[GGA-PBE] IrPd [R-3m, no. 166], (0001) biaxial strain, ε = +2.4%: volume per atom = 15.3 Å^3/atom
[MACE-MPA-0 (machine-learned potential)] dicopper tin trisulfide (Cu2SnS3) [Cc, no. 9]: volume per atom = 20.4 Å^3/atom; vs experimental value: volume = 20.11 Å³/atom (diffraction)